[DFT-LDA] BaMn2Sb2 (Fmmm): calculated bandgap = 0.0 eV; vs experimental value: BaMn2Sb2 (tetragonal ThCr2Si2-type, I4/mmm): band gap = 0.41 eV (four-probe electrical resistivity)
[DFT (r2SCAN)] SnSi13 (R3m): calculated bandgap = 0.0 eV